Computed values

formula, symmetry, system, method, calculated widest band gap in the vicinity of the Fermi level [eV], calculated occupied-unoccupied gap [eV], measured
GeBi2Sb2Te7, "P-3m1, #164", "neutral Te antisite on the Bi site, 36-atom host supercell", rev-vdW-DF2, 0.207, 0.000, -
In3GaTeSe3, "P3m1, #156", "Se-site I (site 1 of 3), substitution level 1/12", HSE06, 0.775, 0.000, -
alumina, "R3m, #160", -, mBJ, 6.221, 6.221, Al2O3 (R-3c): band gap = 8.8 eV
BAlNP, R3m, "O substituting for N, 1 in 7", rSCAN, 0.896, 0.000, -
Mg3ZnO4, Cmmm, "neutral O vacancy (next to 4 Mg and 2 Zn), 32-atom cell", WC, 2.221, 2.221, -
Ta3NbO10, "Pm, #6", -, HSE06@PBE, 3.775, 3.775, -
niobium nitride, "I4_1md, #109", -, PBE, 0.319, 0.319, "NbN (δ, cubic, Fm-3m): band gap = 0 eV (a metal, no gap)"
Sc3Al2N5, "R-3m, #166", "Al-site Mg, 25% Mg doping", PBE, 0.443, 0.000, -